Calculations on δ-titanium nitride ((001)-plane biaxial strain: -0.75%) with r2SCAN+rVV10 (remark: without LO-TO splitting) yield a maximum zone-center phonon frequency (no LO-TO splitting) of 555 cm^-1.
With MACE-MPA-0 (machine-learned potential), we obtain for ordered Mg₀.₆Zn₀.₄O [R3̄m, rhombohedral] a Voigt–Reuss–Hill shear modulus of 81.27 GPa, a VRH Young's modulus of 208.4 GPa, an elastic stiffness c11 of 292.1 GPa, an elastic stiffness c12 of 98.63 GPa, an elastic stiffness c13 of 85.76 GPa and an elastic stiffness c33 of 309.6 GPa.
Calculations on AgO₃Sc [P6₃cm, hexagonal] with GGA-PBE yield a mean atomic volume of 12.6 Å3/atom.
Calculations on Ba2NbZrO6 [P4/mmm] with GGA-PBE yield a density ρ of 6.291 g/cm³, an average nearest-neighbor distance ⟨dNN⟩ of 2.247 angstrom, a cell length a of 4.181 angstrom, a c-axis lattice parameter of 8.378 angstrom and a mean Ba-site bond distance (CN = 12) of 2.958 angstrom.
With r²SCAN, we obtain for V2Te3 [R-3] (+2% biaxial strain in the (0001) plane) a net magnetic moment μ of 0.82 μB/atom.
Calculations on BaPbSeTe [R3m, rhombohedral] with HSE yield a calculated band gap of 1.99 eV.
With GGA-PBEsol, we obtain for NiCu [Pm-3m] a mean atomic volume of 10.8 Å3/atom.
With rev-vdW-DF2, we obtain for GeSn2C2 [Imm2] (at 1.5 GPa) a cell length a of 2.968 angstrom, a cell length b of 2.990 angstrom, a c-axis lattice parameter of 38.63 angstrom, a density ρ of 6.473 g/cm³, an average nearest-neighbor distance ⟨dNN⟩ of 2.123 angstrom and a distance from carbon to the closest atom in its first coordination shell of 1.690 angstrom.
Calculations on cubic barium titanate [Pm3̄m, cubic] (-2.4% [111] uniaxial strain) with GGA-PBEsol yield a calculated minimum vertical band gap of 1.706 eV. As measured, unstrained BaTiO3 (Pm-3m) has a band gap of 3.41 eV (thermal gap from high-temperature equilibrium conductivity (above 600 C), conductivity minimum vs PO2).
Calculations on SSeSn [P6₃mc, hexagonal] ((0001)-plane biaxial strain: -0.8%) with PBE+D3(BJ) (remark: doubtful) yield a static k value of 17.7.
With GGA-PBE, we obtain for a sheet of VNbO4 a formation energy from the elements of -2.12 eV/atom.
Calculations on WMo [Imma] (+1.2% uniaxial strain along [010]) with PET-MAD-S 1.6 (machine-learned potential) yield a strain energy Es of 1.917 meV atom⁻¹ and a σ (uniaxial, tension positive) of 3.227 GPa.
Calculations on ordered SnS₁.₇₅Se₀.₂₅ [P3m1, trigonal] with rev-vdW-DF2 yield a formation energy from the elements of -0.49 eV/atom.
With mBJ, we obtain for lithium iron(III) pyrophosphate (LiFeP₂O₇) [P2₁, monoclinic] (remark: not the ground state) a net magnetic moment μ of 0.45 μB/atom.
With GGA-PBE, we obtain for ordered Si₀.₅Sn₀.₅ [Pmma, orthorhombic] (-2% [010] uniaxial strain) a calculated band gap of 0.00 eV.
With GGA-PBEsol, we obtain for ScGaN2 [P3m1] a calculated band gap of 2.00 eV.
With MS2, we obtain for tantalum monosulfide (TaS) [P6̄m2, hexagonal] an electronic density of states near the Fermi level (within about 0.2 eV) of 0.603 states/eV per atom and a mean Fermi velocity ⟨vF⟩ of 6.555 10⁵ m/s.
Calculations on BaFeO₃ [Pm3̄m, cubic] (AFM stacking of FM (001) layers) with HSE yield a largest on-site spin moment of 3.477 Bohr magnetons.
Calculations on MnGeO3 [R3c] (-1.2% biaxial strain in the (0001) plane) with rigid-ion Morse (force field) yield a mean atomic volume of 9.8 Å3/atom. In experiments on unstrained MnGeO3 (Pbca), the volume is 12.07 Å³/atom (diffraction).
With SevenNet-l3i5 (machine-learned potential), we obtain for AgTh₂ [I4/mcm, tetragonal] a lowest Γ-point phonon frequency excluding acoustic modes (imaginary reported as negative) of 38.97 cm^-1.
With SevenNet-l3i5 (machine-learned potential), we obtain for Hf4Sn2SiGeO16 [P-4m2] (+1.6% uniaxial strain along [110]) a strain energy Es of 1.189 meV atom⁻¹ and a σ (uniaxial, tension positive) of 1.954 GPa.
With PET-OMat-S (machine-learned potential), we obtain for Ge₂Ni₆Si [P6̄, hexagonal] an elastic stiffness c44 of 92.26 GPa, a Poisson's ratio (Hill) of 0.337, a polycrystalline longitudinal sound velocity of 5.597 km s⁻¹, a transverse acoustic velocity vT in polycrystalline form of 2.776 km s⁻¹ and a Debye temperature from elastic wave velocities of 408.9 K.
With PET-OMAD-S (machine-learned potential), we obtain for Al5P2As2Sb [I-4m2] an elastic stiffness c44 of 46.02 GPa.
With MACE-MPA-0 (machine-learned potential), we obtain for La2Ru3Fe3Si4 [P2/m] (remark: without LO-TO splitting) a maximum zone-center phonon frequency (no LO-TO splitting) of 363 cm^-1.